Simulation summary

According to MACE-MPA-0+D3(BJ) (machine-learned potential), BiSbSe3 [R3m] (under uniaxial strain of -1.5% in the [11-20] direction, other dimensions fixed) has an energy relative to the unstrained cell of 1.393 meV/atom and a uniaxial stress, positive in tension of -1.119 GPa.
According to MS2, LaH2F [P6/mmm] (ε_[11-20] = -1%, uniaxial) has an energy relative to the unstrained cell of 0.657 meV/atom and a uniaxial stress, positive in tension of -1.024 GPa.
According to GFN1-xTB (tight binding), h-boron nitride [P6_3/mmc] has a computed smallest direct gap of 3.349 eV. As measured, BN (hexagonal (h-BN), P63/mmc) has a smallest direct gap of 6.45 eV (film, doped, 300 K, photocurrent excitation spectroscopy).
At the DFT-LDA level, Ag3Cu3Al2 [Pmm2] shows a volume of 13.8 Å³/atom.
According to PET-OMat-S (machine-learned potential), Ti2W2AlC3 [P3m1] (+1.5% (0001) biaxial strain) has an energy relative to the unstrained cell of 6.989 meV/atom and a mean in-plane stress, positive in tension of 5.987 GPa.
According to PBE+SOC, PbTiO2Te [I4mm] (5 GPa) has a density of states within about 0.2 eV of the Fermi level of 0.294 states/eV per atom.
At the DFT (PBEsol) level, ScBi2FeO6 [R3] (remark: not the ground state) shows a bulk modulus of 110 GPa.
According to DFT (PBEsol), Co3Pt2Cu3 [P-4m2] (ε_[001] = +2.25%, uniaxial) has a density of states within about 0.2 eV of the Fermi level of 1.065 states/eV per atom, a spin polarisation near the Fermi level of -62.80 %, a largest spin moment on one atom of 1.756 μB, an energy relative to the unstrained cell of 2.461 meV/atom and a uniaxial stress, positive in tension of 3.377 GPa.
According to PET-OMAD-S (machine-learned potential), Ca5Ga2As6 [Pbam] (+2.4% (100) biaxial strain) has a volume of 24.1 Å³/atom. In the lab, unstrained Ca5Ga2As6 (Pbam) shows a volume of 23.90 Å³/atom (diffraction).
At the PET-OMat-S (machine-learned potential) level, Ti2SiCN2 [P3m1] shows an elastic constant C11 of 87.42 GPa, an elastic constant C12 of 535.1 GPa, an elastic constant C13 of 115.9 GPa, an elastic constant C33 of 534.0 GPa and an elastic constant C44 of -248.2 GPa.
At the DFT (PBE) level, Mn6FeNi7 [P4/mmm] (-3% (001) biaxial strain) shows a density of states within about 0.4 eV of the Fermi level of 0.812 states/eV per atom, a spin polarisation near the Fermi level of -49.52 %, a largest spin moment on one atom of 3.530 μB and a mean in-plane stress, positive in tension of 0.160 GPa.
At the DFT (PBEsol) level, Ga4Al2P3As3 [Pm] (remark: doubtful) shows a static dielectric constant of 12.9.
At the r2SCAN meta-GGA level, Sr2HfSnO6 [Fm-3m] (3 GPa) (remark: doubtful) shows a mean distance to the nearest neighbour of 2.197 Å.
At the HSE06 hybrid DFT level, Na2MnCl4 [Pbam] shows a largest spin moment on one atom of 4.575 μB.
According to PET-OMat-S (machine-learned potential), LaLuAl2O6 [I-42m] (+1.2% (100) biaxial strain) has a volume of 10.8 Å³/atom.
According to r2SCAN meta-GGA, Ni3Fe [Fm-3m] has a mean Fermi velocity of 2.509 10⁵ m/s and a largest spin moment on one atom of 3.133 μB. In the lab, Ni3Fe (Pm-3m) shows an ordered moment of 2.97 μB (for Fe, neutron diffraction).
According to DFT (PBE), Mg3Zn4O7 [R3m] (R3m site ordering, fraction of unlike pairs = 43%) has a formation energy of -1.95 eV/atom.
According to DFT-LDA, ordered Ta0.75Nb0.25Ru [I4/mmm] has a density of states within about 0.2 eV of the Fermi level of 0.882 states/eV per atom.
According to DFT (PBE), YSc2InN4 [R3m] has a mean electron effective mass of 0.42 m_e.
According to DFT (PBE), Y2ZnSe4 [Fd-3m] has a computed smallest direct gap of 0.247 eV.
At the GFN1-xTB (tight binding) level, PbGeSi14 [P-42m] (remark: without LO-TO splitting) shows a highest zone-center phonon frequency of 440 cm-1.
According to WC, Y3TlZnP4 [P-43m] ((001) biaxial strain, ε∥ = +1.6%, ε⊥ = 0) has an energy relative to the unstrained cell of 4.453 meV/atom and a mean in-plane stress, positive in tension of 1.472 GPa.
According to PBE+D3(BJ), PbMg2I6 [R3m] has a formation energy of -1.21 eV/atom.
According to PET-MAD-S 1.6 (machine-learned potential), WSiC2 [R3m] has an elastic constant C44 of 87.62 GPa, a Poisson's ratio (Hill average) of 0.295, a longitudinal speed of sound in a polycrystal of 6.714 km/s, a transverse speed of sound in a polycrystal of 3.620 km/s and an elastic Debye temperature of 534.5 K.
According to PBEsol+SOC, Ru3Rh [Pm-3m] has a density of states within about 0.2 eV of the Fermi level of 0.947 states/eV per atom and a mean Fermi velocity of 6.255 10⁵ m/s.
At the PBE+D3(BJ) level, MoSeTe [P-6m2] shows an elastic constant C13 of 14.93 GPa, an elastic constant C33 of 68.98 GPa, an elastic constant C44 of 26.94 GPa and a Poisson's ratio (Hill average) of 0.189.
At the r2SCAN meta-GGA level, CdZn2O3 [Imm2] (+0.75% biaxial strain in the (001) plane) shows a computed band gap of 0.54 eV.
At the PET-OMat-S (machine-learned potential) level, Sc2Li2Sn [P4/mbm] shows a shear modulus (Hill average) of 16.74 GPa, a Young's modulus (Hill average) of 44.84 GPa, an elastic constant C11 of 62.50 GPa, an elastic constant C12 of 48.01 GPa, an elastic constant C13 of 33.83 GPa and an elastic constant C33 of 63.67 GPa.
According to DFT (PBEsol), ordered In0.5Al0.5N [Cm] has a volume of 12.8 Å³/atom.
According to SevenNet-0 (machine-learned potential), PbSi7C8 [P3m1] has an elastic constant C44 of 89.11 GPa, a Poisson's ratio (Hill average) of 0.258, a longitudinal speed of sound in a polycrystal of 8.277 km/s, a transverse speed of sound in a polycrystal of 4.729 km/s and an elastic Debye temperature of 696.2 K.
At the MACE-MPA-0 (machine-learned potential) level, MnFePtNi [Pmmm] (+1% (100) biaxial strain) (remark: not the ground state) shows an energy relative to the unstrained cell of 2.092 meV/atom and a mean in-plane stress, positive in tension of 2.485 GPa.
According to DFT (PBEsol), MnRh2O4 [Fd-3m] (+2.4% biaxial strain in the (001) plane, other dimensions held) has a net magnetic moment of 0.00 μB/atom.